AgCuSn2 [P-3m1]
functional: PBEsol
V/N: 20.4 Å³ per atom

cubic gallium(III) phosphide
functional: r2SCAN+D4
V/N: 20.0 Å³ per atom
experiment: volume = 20.24 Å³/atom (diffraction)

α2-trititanium aluminide, at p = 4.5 GPa
functional: EAM (force field)
V/N: 16.6 Å³ per atom
experiment: Ti3Al (P63/mmc) at ambient pressure: volume = 16.72 Å³/atom (300 K, diffraction)

ordered Mg0.5Cd0.5Te [No. 156]
functional: revTPSS
V/N: 34.6 Å³ per atom

TiCuAl [I4mm]
functional: PET-OMAD-S (machine-learned potential)
V/N: 14.1 Å³ per atom

Pb2MgS3 [No. 164]
functional: PET-OMAD-S (machine-learned potential)
V/N: 22.8 Å³ per atom

zinc-blende gallium(III) arsenide, at p = 1 GPa
functional: bond-order (force field)
V/N: 22.4 Å³ per atom
experiment: GaAs (F-43m) at ambient pressure: volume = 22.59 Å³/atom (diffraction)

body-centered cubic metallic lithium
functional: PET-OMAD-S (machine-learned potential)
V/N: 20.2 Å³ per atom
experiment: volume = 21.61 Å³/atom (293 K, diffraction)

alpha-titanium [No. 194], at p = 4.5 GPa
functional: PBEsol
V/N: 16.1 Å³ per atom
experiment: Ti (P63/mmc) at ambient pressure: volume = 17.64 Å³/atom (diffraction)

gamma-titanium monoaluminide, at p = 6 GPa
functional: LDA
V/N: 14.6 Å³ per atom

ordered Cs0.25Rb0.75Br [No. 221]
functional: LDA
V/N: 38.8 Å³ per atom

WMoCV [No. 156]
functional: LDA
V/N: 12.5 Å³ per atom

diamond-cubic Ge [Fd-3m], -1.5% biaxial strain in the (001) plane
functional: GFN1-xTB (tight binding)
V/N: 24.0 Å³ per atom
experiment: unstrained Ge (Fd-3m): volume = 22.63 Å³/atom (diffraction)

TiHfSiGe [Cmm2]
functional: PET-OMAD-S (machine-learned potential)
V/N: 16.4 Å³ per atom

aluminium [No. 225], [001] axis strained uniaxially by -1%
functional: r2SCAN
V/N: 15.8 Å³ per atom
experiment: unstrained Al (Fm-3m): volume = 16.41 Å³/atom (diffraction)

fcc Ca [Fm-3m], -1.5% biaxial strain in the (001) plane
functional: MEAM (force field)
V/N: 43.0 Å³ per atom
experiment: unstrained Ca (Fm-3m): volume = 43.93 Å³/atom (298 K, diffraction)

zinc-blende CdTe [F-43m], +1% biaxial strain in the (001) plane
functional: Stillinger-Weber (force field)
V/N: 34.3 Å³ per atom
experiment: unstrained CdTe (F-43m): volume = 34.01 Å³/atom (diffraction)

ordered InAs0.75Sb0.25 [No. 121]
functional: LDA
V/N: 28.8 Å³ per atom

w-boron nitride [No. 186]
functional: rev-vdW-DF2
V/N: 5.9 Å³ per atom
experiment: BN (F-43m): volume = 5.91 Å³/atom (diffraction)

anatase (titania)
functional: LDA
V/N: 11.1 Å³ per atom
experiment: volume = 11.35 Å³/atom (298 K, diffraction)

RuS2 [P42/mnm]
functional: r2SCAN+D3(BJ)
V/N: 17.1 Å³ per atom
experiment: RuS2 (Pa-3): volume = 14.72 Å³/atom (diffraction)

copper [No. 225], at p = 1.5 GPa
functional: PBE
V/N: 12.0 Å³ per atom
experiment: Cu (Fm-3m) at ambient pressure: volume = 11.81 Å³/atom (diffraction)

NaNbN2 [No. 166]
functional: r2SCAN
V/N: 11.9 Å³ per atom

HfTaNbC3 [No. 107]
functional: PET-OMAD-S (machine-learned potential)
V/N: 11.3 Å³ per atom

half-Heusler titanium cobalt antimonide
functional: PBEsol
V/N: 16.4 Å³ per atom

galena (PbS) [Fm-3m], at 2 GPa
functional: PET-OMAD-S (machine-learned potential)
V/N: 24.8 Å³ per atom
experiment: PbS (Fm-3m) at ambient pressure: volume = 25.86 Å³/atom (120 K, diffraction)

NbMoCN [No. 156]
functional: PET-OMat-S (machine-learned potential)
V/N: 10.9 Å³ per atom

Ca3SiN [No. 221]
functional: PBEsol
V/N: 21.3 Å³ per atom

A15 V3Ir [No. 223]
functional: LDA
V/N: 12.9 Å³ per atom
experiment: volume = 13.70 Å³/atom (diffraction)

AgAuSn [No. 160]
functional: PBEsol
V/N: 19.6 Å³ per atom

SrGaSnH [P3m1], +4.5% uniaxial strain along [0001]
functional: PBEsol
V/N: 22.0 Å³ per atom
experiment: unstrained SrGaSnH (P3m1): volume = 22.59 Å³/atom (diffraction)

ordered InP0.5As0.5 [No. 115]
functional: PBEsol
V/N: 26.8 Å³ per atom